Simulation summary

WC gives Ca2NaSbO (space group #123) an average volume per atom of 20.9 A^3/atom. rVV10 predicts that BiTl4Sb3 (space group #139) has an average volume per atom of 31.5 A^3/atom. MACE-MPA-0+D3(BJ) (machine-learned potential) predicts that CdI2-type silicon(IV) sulfide has an average volume per atom of 18.1 A^3/atom. In the lab, SiS2 (I-42d) shows a volume of 21.34 Å³/atom (diffraction). PET-OMat-S (machine-learned potential) predicts that YSH (space group P63/mmc) has an average volume per atom of 15.2 A^3/atom. LDA predicts that Cd3MgSeTe2S (space group #6) has an average volume per atom of 28.5 A^3/atom. PBEsol gives 27R-SiC (space group R3m) (-0.8% biaxial strain in the (0001) plane) an average volume per atom of 10.2 A^3/atom. In experiments on unstrained SiC (27-layer polytype, R3m), the volume is 10.34 Å³/atom (diffraction). LDA predicts that Ca2AsPS6 (space group #146) (-0.5% equibiaxial strain in (0001)) has an average volume per atom of 22.4 A^3/atom. r2SCAN predicts that Cd3Sn2Se4Te (space group R3m) has an average volume per atom of 25.7 A^3/atom. PET-OMat-S (machine-learned potential) predicts that MoSnS4 (space group I-4) has an average volume per atom of 32.5 A^3/atom. HSE06 predicts that purple plague (AuAl2) (space group Fm-3m) (-0.5% biaxial strain in the (111) plane) has an average volume per atom of 18.1 A^3/atom. When unstrained AuAl2 (Fm-3m) is measured, the volume is 18.00 Å³/atom (diffraction). SevenNet-0 (machine-learned potential) gives PbZrCa2O6 (space group #146) an average volume per atom of 14.2 A^3/atom. optB86b-vdW predicts that VNbRh6 (space group P4/mmm) has an average volume per atom of 14.0 A^3/atom.